Calculated properties

Crystal  Space group  Theory  Remark  Result  experiment
K<sub>2</sub>CuGa<sub>3</sub>Se<sub>6</sub>  C2/c  AM05  -  cell parameter a 11.050 Å; cell length b 11.074 Å; c-axis lattice parameter 20.910 Å; β angle 97.66 deg  -
NdIr<sub>2</sub>  Fd-3m  SCAN  -  cell parameter a 7.587 Å  a = 7.605 Å (C15 Cu2Mg type)
KYbW<sub>2</sub>O<sub>8</sub> (potassium ytterbium tungstate)  C2/c  r2SCANh  -  cell parameter a 10.606 Å; cell length b 10.250 Å; c-axis lattice parameter 7.481 Å; β angle 130.79 deg  -
delta-molybdenum mononitride  P6<sub>3</sub>mc  r2SCAN meta-GGA  -  cell parameter a 5.737 Å; c-axis lattice parameter 5.638 Å  a = 5.725, c = 5.608 Å (hexagonal, superstructure cell with doubled axes)
antifluorite sodium selenide  -  RPBE  -  cell parameter a 6.964 Å  a = 6.809 Å (antifluorite)
PbO (lead(II) oxide)  P4/nmm  HSE06+D3  -  cell parameter a 3.951 Å; c-axis lattice parameter 4.899 Å  a = 3.975, c = 5.023 Å (red, tetragonal, 300 K)
cubic perovskite thallium manganese chloride  Pm-3m  optB86b-vdW  -  cell parameter a 4.963 Å  a = 5.02 Å (G0, cubic perovskite, 330 K)
NaBaP3O9  P212121  r2SCAN meta-GGA  -  cell parameter a 5.792 Å; cell length b 11.108 Å; c-axis lattice parameter 12.354 Å  a = 5.785, b = 11.055, c = 12.278 Å (diffraction, on the paper's own axes)
D023 hafnium trialuminide  -  AM05  -  cell parameter a 3.967 Å; c-axis lattice parameter 17.024 Å  a = 3.988, c = 17.157 Å (diffraction)
chalcopyrite copper indium diselenide  -  rVV10  -  cell parameter a 5.903 Å; c-axis lattice parameter 11.890 Å  a = 5.785, c = 11.56 Å (chalcopyrite, 298 K)
fluorite-type cobalt disilicide  -  BLYP  -  cell parameter a 5.435 Å  a = 5.37 Å (CaF2 type)
Fe<sub>2</sub>GeO<sub>4</sub> (iron orthogermanate)  Fd-3m  LAK  -  cell parameter a 8.487 Å  a = 8.409 Å (spinel, natural brunogeierite)
1T-TiSe2  P-3m1  LAK  -  cell parameter a 3.618 Å; c-axis lattice parameter 6.377 Å  a = 3.535, c = 6.004 Å (octahedral)
Pb<sub>4</sub>(BO<sub>3</sub>)<sub>2</sub>(SO<sub>4</sub>)  P2<sub>1</sub>/c  r2SCANh  -  cell parameter a 6.982 Å; cell length b 15.880 Å; c-axis lattice parameter 9.553 Å; β angle 109.63 deg  -
wurtzite-derived Zn<sub>2</sub>PN<sub>3</sub>  -  RPBE  -  cell parameter a 9.494 Å; cell length b 5.552 Å; c-axis lattice parameter 5.022 Å  a = 9.378, b = 5.477, c = 4.924 Å (powder X-ray diffraction, on the paper's own axes)
skutterudite EuRu<sub>4</sub>Sb<sub>12</sub>  -  HSEsol  -  cell parameter a 9.211 Å  a = 9.282 Å (X-ray diffraction)
CsHoZnTe<sub>3</sub>  Cmcm  BLYP  -  cell parameter a 4.552 Å; cell length b 17.814 Å; c-axis lattice parameter 12.020 Å  a = 4.376, b = 16.721, c = 11.582 Å (153 K, diffraction, on the paper's own axes)
beta-LiAl  Fd-3m  DFT (PBE)  -  cell parameter a 6.356 Å  a = 6.36 Å
Eu  Im-3m  optB88-vdW  -  cell parameter a 4.282 Å  -
CsCl-type TmZn  -  revPBE  -  cell parameter a 3.553 Å  a = 3.515 Å (CsCl type, X-ray powder diffraction)
CaSiN<sub>2</sub> (calcium silicon nitride)  Pbca  AM05  -  cell parameter a 5.115 Å; cell length b 10.177 Å; c-axis lattice parameter 14.784 Å  a = 5.123, b = 10.207, c = 14.823 Å (150 K, X-ray diffraction, on the paper's own axes)
anatase TiO2  I41/amd  rVV10  -  cell parameter a 3.817 Å; c-axis lattice parameter 9.681 Å  a = 3.784, c = 9.515 Å (anatase)
antiferroelectric orthorhombic lead hafnate  -  BEEF-vdW  -  cell parameter a 5.923 Å; cell length b 11.840 Å; c-axis lattice parameter 8.286 Å  a = 5.84, b = 11.7, c = 8.19 Å (single crystal, 295 K, single-crystal X-ray diffraction, on the paper's own axes)
2H-MoSe2  P63/mmc  BLYP  it relaxed far from the starting structure  cell parameter a 3.412 Å; c-axis lattice parameter 23.847 Å  a = 3.289, c = 12.96 Å (2H hexagonal, single crystal, single-crystal XRD)